Compound & Symmetry & Case & experimental value & Functional & Remark & Result \\
\hline
NaTiSe$_2$ & C2/c, #15 & - & - & DFT-PBEsol & doubtful: it relaxed to a cell whose proportions differ from the given one's by over 8% & magnetic moment 0.25 Bohr magnetons per atom \\
TaSn$_3$S$_8$ & P$\bar{3}$m1, #164 & - & - & rev-vdW-DF2 & - & volume 22.1 Å^3/atom \\
ordered Ga$_{0.2}$In$_{0.6}$Al$_{0.2}$N & R3m, #160 & -1.5% axial strain in the [11$\bar{2}$0] direction & - & r2SCAN+D4 & - & E(ε) − E(0) 1.861 meV per atom; axial stress under uniaxial loading (tensile positive) -2.958 GPa \\
Cu$_2$HgGeS$_2$Te$_2$ & C2, #5 & - & - & DFT-r2SCAN & - & volume 24.0 Å^3/atom \\
InSiTe$_3$ & P$\bar{3}$1m, #162 & sheared by +4.5% between the [11$\bar{2}$0] and [1$\bar{1}$00] axes & - & r2SCAN+D3(BJ) & - & median of the energy distribution of optical transitions 3.595 eV; E(ε) − E(0) 5.532 meV per atom; shear stress σ$_s$ 1.256 GPa \\
Mn3Cu2Zn3 & Immm & - & - & TM & - & magnetic moment 1.31 Bohr magnetons per atom \\
GdAgOSe & P4/nmm, #129 & - & - & DFT-PBEsol & - & volume 17.9 Å^3/atom \\
Ga$_3$AuO$_6$ & P$\bar{1}$, #2 & at the lattice parameters of Sc$_3$AuO$_6$ & - & DFT-HSE06 & - & theoretical smallest direct gap 3.128 eV \\
Sn$_2$BiSbTe$_5$ & P1, #1 & P1 site ordering, fraction of unlike pairs = 67% & - & LAK & doubtful: it includes the strain energy of another functional's geometry & enthalpy of formation -0.08 eV atom⁻¹ \\
V$_4$Pt & Fmmm, #69 & at 12 GPa & - & r2SCAN-L & - & density of states within about 0.2 eV of the Fermi energy 1.123 states/eV per atom \\
Sc$_4$Te$_3$S$_4$ & C2/m, #12 & - & - & DFT-HSE06 & - & mean Sc-site bond distance (CN = 7) 2.801 Å \\
Ga4Al3P6As & R3m & +1% biaxial strain in the (10-10) plane & - & DFT-PBEsol & - & electron effective mass 0.38 m_0 \\
FePt$_2$ & I4$_1$/amd, #141 & nonmagnetic calculation & - & HSE12s & doubtful: the run may have ended in a false, metastable or unconverged electronic or spin state & density of states within about 0.4 eV of the Fermi energy 0.399 states/eV per atom; E − E$_{FM}$ (reference started ferromagnetic) 3896 meV per Fe atom \\
MgPb$_3$Sn$_2$Te$_6$ & P3m1, #156 & - & - & DFT-r2SCAN & - & electron effective mass 0.15 m_0 \\
O'3-NaNiO2 & C2/m & -0.75% biaxial strain in the (001) plane & unstrained NaNiO2 (monoclinic Jahn-Teller distorted layered structure, C2/m): ordered moment 1 μB (powder, for Ni, neutron diffraction) & LDA+U & - & largest atomic spin magnetic moment 1.024 μ_B \\
CdHg4SeTe4 & Imm2 & - & - & SevenNet-l3i5 (machine-learned potential) & - & G$_{Hill}$ 12.02 GPa; VRH Young's modulus 32.32 GPa; Poisson's ratio (Voigt–Reuss–Hill average) 0.345; longitudinal wave speed c$_L$ in a polycrystal 2.686 km s⁻¹; polycrystalline transverse sound velocity 1.308 km s⁻¹; elastic Debye temperature θ$_D$ 133.0 K \\